DFT results

Task: estimate the PBEsol result for iron cobalt nickel boride (Fe2CoNiB4) in Pm (-1% equibiaxial strain in (100)).
Answer: net magnetization 0.14 Bohr magnetons per atom

Task: estimate the PBEsol result for magnesium cadmium tungsten telluride (Mg2CdWTe6) in Pmmn.
Answer: ρ_calc 5.843 g/cc, average nearest-neighbor distance ⟨d_NN⟩ 2.760 Å, a-axis lattice constant 8.724 Å, unit cell dimension b 8.912 Å, c lattice constant 8.118 Å and minimum distance from W to any other atom 2.625 Å

Task: estimate the PBEsol result for intermetallic MnCo3Ni in R3m.
Answer: V/N 10.3 Å^3/atom

Task: estimate the vdW-DF2 result for intermetallic LaIr5 in P6/mmm.
Answer: V/N 19.6 Å^3/atom
Experimentally, it has a volume of 17.68 Å³/atom (diffraction).

Task: estimate the PET-OMAD-S (machine-learned potential) result for tantalum niobium carbide (TaNbC) in P3m1 (remark: without LO-TO splitting).
Answer: highest optical phonon frequency at Γ 647 cm-1

Task: estimate the RPBE result for lithium tantalum niobium oxide (Li2TaNbO6) in R3.
Answer: theoretical direct gap E_g,dir 3.605 eV

Task: estimate the PBEsol result for HgMg3STe3 in Pmm2 (-1% strain applied along the [100] axis).
Answer: longest S–neighbour distance in the first coordination sphere 2.627 Å and mean transverse normal strain 0.343 %

Q: What does PET-OMat-S (machine-learned potential) give for ordered Sn0.25Ge0.375Si0.375 in R3m?
A: The formation enthalpy is 0.11 eV per atom.

Q: What does PBEsol give for cobalt nickel silicide (Co2NiSi6) in Immm (+1.5% strain applied along the [001] axis)?
A: The V/N is 12.7 Å^3/atom.

Q: What does PBEsol give for cadmium tin oxide (CdSnO2) in P4/nmm (P = 3 GPa)?
A: The density of states within about 0.2 eV of the Fermi energy is 0.191 states/eV per atom.

Q: What does PET-OMat-S (machine-learned potential) give for intermetallic Mn3PtNi8 in P4/mmm?
A: The formation enthalpy is -0.16 eV per atom.

Q: What does PBEsol give for Ti2CN in Pmm2 (+1.6% strain applied along the [010] axis)?
A: The density of states within about 0.2 eV of the Fermi energy is 0.751 states/eV per atom, the average band velocity magnitude at E_F is 2.271 10⁵ m/s, the strain energy is 3.219 meV atom⁻¹ and the longitudinal stress in uniaxial tension (+) or compression (−) is 6.200 GPa.

Q: What does GW (G0W0@PBE) give for H2O in P42nm (+1.2% strain applied along the [001] axis)?
A: The theoretical direct gap E_g,dir is 9.045 eV.
Measurements on unstrained H2O (ice, P63/mmc) find an optical gap of 7.4 eV (ultraviolet absorption edge).

Task: estimate the LDA result for w-BN in P63mc.
Answer: total (electronic + ionic) dielectric constant 6.7
When BN (cubic) is measured, the static permittivity is 7.1 (polycrystal, 298 K, hot-pressed compact of crystallites, infrared reflectivity oscillator analysis).

Task: estimate the AM05 result for fcc Au.
Answer: V/N 17.2 Å^3/atom
When it is measured, the volume is 16.96 Å³/atom (diffraction).

Task: estimate the PBE result for SnPbGe2 in Pmm2 (-1.6% uniaxial strain along [001]).
Answer: theoretical band gap E_g 0.00 eV

Q: What does r2SCAN give for intermetallic Nb2RuCu in P4/mmm (-3% strain applied along the [001] axis)?
A: The mean transverse normal strain is 1.291 %.

Task: estimate the PBE result for intermetallic Ni2Cd6Zn5 in I-43m.
Answer: net magnetization 0.00 Bohr magnetons per atom

Q: What does PW91 give for AsAl3N4 in P-43m?
A: The density of states within about 0.2 eV of the Fermi energy is 0.232 states/eV per atom.

Task: estimate the MS2 result for lanthanum iron oxide (LaFeO3) in Pm-3m.
Answer: density of states within about 0.2 eV of the Fermi energy 0.733 states/eV per atom, spin polarization near the Fermi level -100 % and largest on-site spin moment 0.849 μB
Experiment gives LaFeO3 (Pnma) an ordered moment of 4.4 μB (for Fe, 110 K, neutron powder diffraction).

Task: estimate the PBEsol result for cobalt nickel telluride (CoNiTe2) in P-3m1.
Answer: V/N 17.2 Å^3/atom

Task: estimate the SevenNet-0+D3(BJ) (machine-learned potential) result for wurtzite GaP in P63mc (remark: without LO-TO splitting).
Answer: highest optical phonon frequency at Γ 328 cm-1
In the lab, GaP (zincblende, F-43m) shows a highest zone-centre phonon of 365 cm⁻¹ (quoted experimental phonon frequency).

Q: What does PET-OMAD-S (machine-learned potential) give for α-Ga2O3 in R-3c (-1% biaxial strain in the (0001) plane)?
A: The strain energy is 2.720 meV atom⁻¹ and the average in-plane stress (tensile positive) is -4.512 GPa.

Task: estimate the r2SCAN result for SnHf2GeO8 in Cm.
Answer: formation enthalpy -2.77 eV per atom

Q: What does PET-OMAD-S (machine-learned potential) give for ordered Sn0.0625Ge0.0625Si0.875 in P-42m?
A: The wavenumber of the lowest-lying optical phonon at the Brillouin zone centre (negative if imaginary) is 75.76 cm-1.

Q: What does PBEsol give for AlGa2As2Sb in I-4m2?
A: The V/N is 24.7 Å^3/atom.

Task: estimate the PBEsol result for ordered Sn0.5Si0.5O2 in C2/m (remark: doubtful).
Answer: direction-averaged hole mass m_h (harmonic mean) 3.345 mₑ

Task: estimate the PET-MAD-S 1.6 (machine-learned potential) result for ordered Sc0.5In0.5N in P4/mmm.
Answer: V/N 12.0 Å^3/atom

Q: What does PBE give for AlGa in P4/mmm (at 6 GPa)?
A: The a-axis lattice constant is 2.898 Å, the c lattice constant is 3.866 Å, the ρ_calc is 4.946 g/cc, the average nearest-neighbor distance ⟨d_NN⟩ is 2.817 Å, the minimum first-shell distance around Ga is 2.817 Å and the longest Ga–neighbour distance in the first coordination sphere is 2.898 Å.

Q: What does PBEsol give for GaAl2As3 in Imm2 (+2% biaxial strain in the (001) plane)?
A: The a-axis lattice constant is 4.104 Å, the unit cell dimension b is 12.31 Å, the c lattice constant is 5.568 Å, the ρ_calc is 4.115 g/cc, the average nearest-neighbor distance ⟨d_NN⟩ is 2.477 Å and the minimum first-shell distance around As is 2.476 Å.

Q: What does MACE-MPA-0 (machine-learned potential) give for lead titanium ruthenium oxide (Pb2TiRuO6) in P4/mmm (remark: without LO-TO splitting)?
A: The highest optical phonon frequency at Γ is 703 cm-1.

Task: estimate the MACE-MPA-0 (machine-learned potential) result for intermetallic Hf2VRh in I41/amd.
Answer: polycrystalline shear wave velocity 2.149 km/s and Debye temperature from elastic wave velocities 275.4 K